First-principles data

With DFT-r2SCAN, we obtain for body-centered cubic Ba (-3% biaxial strain in the (001) plane) a calculated band gap of 0.00 eV. When unstrained Ba (Im-3m) is measured, the band gap is 0 eV (a metal, no gap).
With DFT-PBEsol, we obtain for NbAgRu [P6$_3$/mmc] (on the lattice of NbCuAg) a calculated band gap of 0.00 eV.
Calculations on GaAg$_3$ [P-6m2] (on the lattice of AuAg3) with DFT-PBEsol (remark: doubtful) yield a mean Fermi velocity of 11.32 10⁵ m/s.
With DFT-PBEsol, we obtain for Sn$_2$PbSi [P-6m2] a volume of 32.0 Å³ per atom.
With r2SCAN+rVV10, we obtain for BaTiWO$_6$ [P312] a volume of 14.6 Å³ per atom.
With PET-OMAD-S (machine-learned potential), we obtain for GeSi$_6$C [P3m1] a volume of 17.7 Å³ per atom.
Calculations on WNbC$_2$ [Amm2] with DFT-HSE06 (remark: doubtful: it includes the strain energy of another functional's geometry) yield a formation energy of -0.19 eV per atom.
With DFT-PBEsol, we obtain for SnGe3C2 [Cm] (at 2 GPa) (remark: without LO-TO splitting) a highest zone-center phonon of 1035 cm⁻¹.
Calculations on HfZr2SiO8 [I-42m] (at 5 GPa) with MACE-MPA-0 (machine-learned potential) yield a volume of 10.8 Å³ per atom.
With SOGGA, we obtain for ZnInGaS$_4$ [I-4] a formation energy of -0.67 eV per atom.
Calculations on Sr$_4$PbO$_5$ [I4] with DFT-PBEsol (remark: without LO-TO splitting) yield a highest zone-center phonon of 348 cm⁻¹.
With DFT-r2SCAN, we obtain for CsAuF$_6$ [R-3] (-1% biaxial strain in the (10-10) plane) a volume of 17.6 Å³ per atom.
With HISS, we obtain for AgGa2AsS2 [I-4m2] a calculated band gap of 1.71 eV.
With DFT-PBEsol, we obtain for CaNiCuSi [P-6m2] a bulk modulus of 81 GPa.
With r2SCAN+D3(BJ), we obtain for PdO$_2$ [P6$_3$mc] a lattice constant a of 3.056 Å, a lattice constant c of 8.412 Å, a density of 6.756 g/cm³, a mean distance to the nearest neighbour of 2.012 Å, a shortest distance from Pd to its first shell of neighbours of 2.012 Å and a longest distance from Pd to its first shell of neighbours of 2.012 Å. Measurements on PdO2 (rutile, P42/mnm) find a density of 7.44 g/cm³ (powder, pycnometric).
With DFT-PBEsol, we obtain for ZrTaAlC [P6$_3$mc] a volume of 15.4 Å³ per atom.